Ni1 P1 Zr4(101) (No. 124), 4.1 Å thin film by r2SCAN meta-GGA → mean distance to the nearest neighbour 2.606 Å, distance between the film's outermost nuclei 2.622 Å, shortest distance between two atoms 2.403 Å
ZnSe (R3m) by optB88-vdW → computed band gap 1.34 eV [observed: ZnSe (zincblende, F-43m): band gap = 2.7 eV (298 K)]
Zr4Ta2C5 (C2/m) by DFT (PBEsol) → bulk modulus 226 GPa
Ba2MgAu4Zn3 (P-4m2) by r2SCAN meta-GGA → density of states within about 0.4 eV of the Fermi level 0.490 states/eV per atom
Ag1 Cd1 Li1 S3 Se1 Si1 (No. 1) by DFT (PBEsol) → mean electron effective mass 0.23 electron masses
WReS4, sheet by DFT-LDA → computed band gap 0.00 eV
As4 Ca5 P4 (No. 12), neutral V$_{\mathrm{Ca}}$ (site 2 of 3), 26 atoms per supercell, pure elements as reference by PET-OMat-S+D3(BJ) (machine-learned potential) → formation energy 4.73 eV
Ag3 Al2 Au3(10$\bar{1}$0) (No. 189), 6.3 Å thin film by MS-PBEl → density of states within about 0.2 eV of the Fermi level 0.324 states/eV per atom
Cd2 S2 Te3 Zn3(11$\bar{2}$0) (No. 160), 4.2 Å thin film by vdW-DF-cx → ionization potential 5.66 eV
La2 Lu1 Nb1 O7 (No. 40) by DFT (PBEsol) (remark: doubtful: the cell and its end members may not have kept one structure) → energy of mixing from La3NbO7 and Lu3NbO7 in the Cmcm structure -18.76 meV/atom
Cr1 Zn1 Zr2 (No. 123), Ni$_{\mathrm{Cr}}$, substitution level 1/8 by PBEsol+DMFT → largest lasting moment of a d shell in the paramagnet 2.734 μB, largest instantaneous moment of a d shell 3.204 μB
Cu2 In1 Mg1(10$\bar{1}$0) (No. 194), 11.3 Å thin film by mBEEF → computed band gap 0.00 eV
As2 In5 Sb3(100) (No. 44), 9.0 Å thin film by DFT (PBEsol) → electron affinity 3.90 eV
Co1 Pt3 (No. 221) by r2SCAN meta-GGA → volume 14.5 Å³ per atom [observed: volume = 14.06 Å³/atom (diffraction)]
La1 O4 Sc2 (No. 227), neutral V$_{\mathrm{Sc}}$, supercell size: 56 atoms by r2SCAN meta-GGA → mean outward shift of the defect site's first shell of neighbours 0.492 Å, largest shift of a host atom 0.523 Å
Mo3 Nb1 Se8 (No. 187), S$_{\mathrm{Se}}$ (site 2 of 4), substitution level 1/24 by rev-vdW-DF2 → density of states within about 0.4 eV of the Fermi level 0.243 states/eV per atom
Ga2 Mg3 Rh1(001) (No. 71), 7.7 Å thin film by DFT (PBEsol) → work function 3.62 eV
HfMn (Fd-3m), Mo substituting for Hf, 1 in 12 by DFT (PBEsol) (remark: doubtful) → substitution energy 0.67 eV
Ga2Al2As3Sb (P3m1) by HSE06 hybrid DFT → computed widest gap near the Fermi level 0.675 eV, computed gap between filled and empty levels 0.675 eV
Sr2MnO3F (P4/nmm), (100) surface, 3.8 Å film by DFT (PBEsol) (remark: not the ground state) → net magnetic moment 0.57 μB per atom
Mg1 S2 Te1 Zn2(100) (No. 44), 10.0 Å thin film by r2SCAN+D4 → computed smallest direct gap 2.158 eV
In1 O4 Ta1 (No. 65) by DFT-LDA → computed band gap 2.46 eV
L21 TaCo$_2$Al, Na$_{\mathrm{Ta}}$, substitution level 1/8 by PET-OMat-S (machine-learned potential) → substitution energy 2.08 eV
S5 Sc6 Si1 (No. 12) by r2SCAN meta-GGA → density of states within about 0.4 eV of the Fermi level 0.427 states/eV per atom